First-principles data

1. BaLiP in P-6m2, hexagonal: PBE V/N 25.4 A^3/atom
2. Lu3InO6 in R3: r2SCAN+U V/N 13.4 A^3/atom
3. Nb2CrO6 in P42/mnm, tetragonal: PBE V/N 11.3 A^3/atom
4. Cu2RbCl3 in Cmcm, orthorhombic: r2SCAN+rVV10 V/N 23.6 A^3/atom
5. Be3Pd4Mg in P4/mmm, tetragonal: r2SCAN V/N 12.2 A^3/atom
6. CrCuKSe3 in Cmcm, orthorhombic: PBE V/N 23.1 A^3/atom
7. Li5MnN4 in Pmmn: r2SCAN V/N 9.8 A^3/atom
8. La2BrCl2 in C2/m: r2SCAN+rVV10 V/N 32.8 A^3/atom
9. MnBO3 in C2/c, monoclinic: r2SCAN+U V/N 9.1 A^3/atom
10. Bi2HoO4Cl in P4/mmm, tetragonal: PBE V/N 17.1 A^3/atom; vs experiment: volume 16.46 Å³/atom (diffraction)
11. ZrIr5Te2 in I4/mmm: PBE V/N 20.7 A^3/atom
12. AlNiNa2O4 in C2/m, monoclinic: r2SCAN+U V/N 9.6 A^3/atom
13. LuGdO3 in Pnma, orthorhombic: r2SCAN V/N 13.7 A^3/atom
14. CaSrLi2F6 in R3, rhombohedral: HSE06 V/N 11.8 A^3/atom
15. VLi4Cl6F in F-43m, cubic: r2SCAN+U V/N 21.5 A^3/atom
16. GaNi5Ca3 in Imma, orthorhombic: r2SCAN V/N 15.7 A^3/atom